First-principles data

With DFT (r2SCAN), we obtain for CaLaPd4Si4 in P4/mmm a σ_abs/V for a small spherical nanoparticle in water at λ = 400–700 nm of 30 μm²/μm³ and a σ_abs/V for a small spherical nanoparticle in water at λ = 700–1350 nm of 5.2 μm²/μm³.
With DFT (r2SCAN), we obtain for MoTa5 in P2/m a ΔHf of 0.0 eV per atom.
Calculations on PtRbSe3U in Cmcm with r2SCAN+rVV10 yield a principal EFG component Vzz at the Rb site of 2.47 ×10²¹ V/m², a Rb quadrupolar asymmetry parameter ηQ of 0.27, a Rb NQCC (absolute value) of 7.97 MHz and a highest Rb NQR frequency of 4.04 MHz.
With DFT (r2SCAN), we obtain for GdPd2Al3 in P6/mmm a Pd NQCC (absolute value) of 20.5 MHz, a highest Pd NQR frequency of 6.13 MHz, a principal EFG component Vzz at the Al site of -1.95 ×10²¹ V/m², an Al quadrupolar asymmetry parameter ηQ of 0.54, an Al NQCC (absolute value) of 6.92 MHz and a highest Al NQR frequency of 1.98 MHz.
Calculations on AuHf2Pt in P2_1/m with DFT (r2SCAN) yield a 44 component of the elastic stiffness tensor in Voigt notation of 96.9 GPa, a 55 component of the elastic stiffness tensor in Voigt notation of 35.7 GPa, a 66 component of the elastic stiffness tensor in Voigt notation of 97.8 GPa, a 15 component of the elastic stiffness tensor in Voigt notation of 44.6 GPa, a 25 component of the elastic stiffness tensor in Voigt notation of -0.8 GPa and a 35 component of the elastic stiffness tensor in Voigt notation of -21.4 GPa.
With DFT (r2SCAN), we obtain for YPd6O8 in Fm-3m a volume magnetization μ0M of 0.039 T and a P(EF) of -42 %.
Calculations on the 119Sn Mössbauer spectrum of CaRh2Sn4 in Pnma with DFT (r2SCAN) yield a mean isomer shift δ with respect to CaSnO3 or SnO2 of 1.89 mm/s.
With r2SCAN+U, we obtain for CrPO4 in Imma a hole effective mass along [001] of 2.9 m_0 and an effective hole mass parallel to a of 17 m_0.
Calculations on ErLi3Sb2 in P-3m1 with DFT (r2SCAN) (remark: 4f levels left out) yield a theoretical Eg^SOC of 0.00 eV.
With DFT (r2SCAN), we obtain for Sr2Zn3 in Cmcm a mean atomic volume of 28 Å3/atom.
Calculations on MnPS3 in C2/m with GW (G₀W₀@r2SCAN) yield a theoretical minimum direct energy gap of 3.19 eV, a theoretical Eg^SOC of 3.12 eV, a quasiparticle weight at the valence band maximum of 0.75 and a quasiparticle renormalization factor Z at the CBM of 0.74. Experiment gives it an optical gap of 2.94 eV (with localised transitions between d levels at lower energies, at 5 K) and a band gap of 3.0 eV (monoclinic).
With hybrid DFT (HSE06), we obtain for C3H8NO5P in P2_1/c a theoretical minimum direct energy gap of 7.12 eV and a theoretical Eg^SOC of 7.12 eV.
Calculations on Co2IrPd in P4/mmm with DFT (r2SCAN) yield a hyperbolic window width of 0.00 eV and an avg. Im ε_inter for λ from 800 to 2500 nm of 54.
With DFT (r2SCAN), we obtain for Pa2FePt3Si4 in P-4m2 a mean Pa Bader volume of 20.1 Å3, a mean Fe Bader volume of 13.1 Å3, a mean Pt Bader volume of 23.0 Å3 and a mean Si Bader volume of 11.3 Å3.
Calculations on Pt3Si in Pnma with DFT (r2SCAN) (remark: metallic, and in good metals electrons carry most of the heat) yield an electronic contribution to the thermal conductivity at 300 K (Wiedemann–Franz law) of 20 W/mK, a ratio of bulk to shear moduli (K/G) of 4.54, a P-wave velocity VP of 4.08 km s⁻¹, a shear wave velocity of 1.68 km s⁻¹, an average speed of sound of 1.90 km s⁻¹, a Debye temperature (ΘD) of 231 K and an amorphous limit of the lattice thermal conductivity of 0.69 W/mK.
Calculations on C13H13O5PW in P-1 with r2SCAN+rVV10 shifted to the HSE06 gap yield a direct-transition absorption onset at α = 1 × 10⁴ cm⁻¹ of 3.75 eV, a theoretical E_onset − Eg of 0.01 eV, a direct-transition absorption onset at α = 10 × 10⁴ cm⁻¹ of 3.81 eV, an optical absorption coefficient for vertical transitions at a wavelength of 589 nm of 0.00 per μm and a photovoltaic efficiency limit of a 0.5 μm film from direct optical transitions of 0.4 %.
Calculations on Ti8PdCu3 in P4/mmm with DFT (r2SCAN) yield a real part of the dielectric constant at a wavelength of 633 nm of -3.1 and an imaginary dielectric function ε2(633 nm) of 32.
With DFT (r2SCAN), we obtain for CCa3Ir2 in C2/c a ΔHf of -0.4 eV per atom.
Calculations on BaCu2H6Rb2 in C2/m with DFT (r2SCAN) yield a mean atomic volume of 19 Å3/atom.
With DFT (r2SCAN), we obtain for La2RuIrP2O2 in P-4m2 an electronic DOS at the Fermi energy of 0.15 per eV per atom.
With r2SCAN+rVV10, we obtain for K4InNp3Se8 in R-3m an electronic DOS at the Fermi energy of 0.11 per eV per atom.
With hybrid DFT (HSE06), we obtain for F6LiSrTi in Cc a highest Ti on-site moment magnitude within atom-centered spheres of 0.72 Bohr magnetons.
With r2SCAN shifted to the HSE06 gap, we obtain for Au2BaO2 in I4_1/amd a no(589 nm) of 2.58 and a refractive index at 589 nm for light polarized along c of 2.56.
Calculations on PaPo2 in Immm with r2SCAN+rVV10 yield a mean Pa Bader volume of 24.3 Å3 and a mean Po Bader volume of 37.9 Å3.